ZrAgGa (I4mm) by OFR2 => cell volume per atom 17.7 Å³ per atom
rhombohedral InGa₅BSb₇ (R3m, no. 160) by SG4 => cell volume per atom 27.7 Å³ per atom
tetragonal ordered Al₀.₅In₀.₅N (P-4m2, no. 115) by DFT (PBEsol) => cell volume per atom 12.8 Å³ per atom
rhombohedral SrI₂ (R-3m, no. 166) by HSE06+D3 => cell volume per atom 47.6 Å³ per atom; vs expt.: SrI2 (Pbca): volume = 41.45 Å³/atom (diffraction)